Computed values

NiCoFe (I4mm)
functional: DFT (PBEsol)
DOS within ~0.4 eV of E_F: 1.108 states/eV per atom
spin polarisation near the Fermi level: -52.34 %
polycrystalline shear modulus in the Voigt-Reuss-Hill approximation: 79.99 GPa
Hill Young's modulus E_H: 212.9 GPa
single-crystal elastic constant C11: 354.4 GPa
single-crystal elastic constant C12: 116.2 GPa
measured: NiCoFe (alloy, Fm-3m): Young's modulus 174 GPa (isotropic average from single-crystal sound velocities); NiCoFe (Fm-3m): shear modulus 60 GPa (polycrystal)